First-principles data

## SbAsO4 (C2/c, #15)
r2SCAN+D4 results
mean atomic volume: 12.3 Å3/atom
measured: SbAsO4 (P21/m): volume = 14.65 Å³/atom (diffraction)

## KMn4PCl6 (F-43m, #216)
r2SCAN+U results
mean atomic volume: 30.1 Å3/atom

## Sr2PtGeO6 (I4/m, #87)
r2SCAN results
mean atomic volume: 11.8 Å3/atom

## Ca6GaSiN2 (Fm-3m, #225)
r2SCAN results
mean atomic volume: 22.4 Å3/atom

## NaSnAs (P63mc)
r2SCAN+rVV10 results
mean atomic volume: 26.8 Å3/atom

## KPt2In (I-42d, #122)
r2SCAN results
mean atomic volume: 22.6 Å3/atom

## Fe2O3 (ferric oxide) (P-1, #2)
r2SCAN+U results
mean atomic volume: 10.9 Å3/atom
measured: Fe2O3 (R-3c): volume = 10.06 Å³/atom (diffraction)

## CeZn2 (Imma)
PBE results
mean atomic volume: 21.0 Å3/atom
measured: volume = 21.93 Å³/atom (diffraction)